Simulation summary

Hf₄CoPdP₂ (#6) by r²SCAN → total magnetic moment per atom 0.00 μ_B/atom
Cr4SiSe8 (F-43m) by r²SCAN → total magnetic moment per atom 0.00 μ_B/atom
ScCo₅P₃ (#62) by r²SCAN → total magnetic moment per atom 0.00 μ_B/atom
LaNi₃ (#166) by r²SCAN → total magnetic moment per atom 0.12 μ_B/atom
niobium disulfide (#166) by r2SCAN+rVV10 → total magnetic moment per atom 0.00 μ_B/atom
Cs₂Cu₃ThF₁₂ (#5) by r2SCAN+U → total magnetic moment per atom 0.00 μ_B/atom
Na4CeIn3S8 (R-3m) by r²SCAN → total magnetic moment per atom 0.06 μ_B/atom
Zr₂VMn₃ (#166) by r²SCAN → total magnetic moment per atom 0.69 μ_B/atom
Zr₂MoAl₃ (#166) by r²SCAN → total magnetic moment per atom 0.06 μ_B/atom
Ba₆MgZn (#139) by r²SCAN → total magnetic moment per atom 0.00 μ_B/atom
Cu₂Sc₂O₅ (#33) by r²SCAN → total magnetic moment per atom 0.00 μ_B/atom
MnNi₆Al (#123) by r²SCAN → total magnetic moment per atom 0.80 μ_B/atom; vs observed: Mn0.5Al0.5Ni3 (alloy, Pm-3m): saturation moment per atom 0.465 μB (Spontaneous magnetisation extrapolated to 0 K)
Yb₅Ge₃ (#193) by r²SCAN → total magnetic moment per atom 0.17 μ_B/atom
Sr₂CuO₂I₂ (#139) by r2SCAN+U+rVV10 → total magnetic moment per atom 0.00 μ_B/atom
Sc₆CuP₂ (#189) by r²SCAN → total magnetic moment per atom 0.61 μ_B/atom
Sc3TaCo4 (P4/mmm) by r²SCAN → total magnetic moment per atom 0.28 μ_B/atom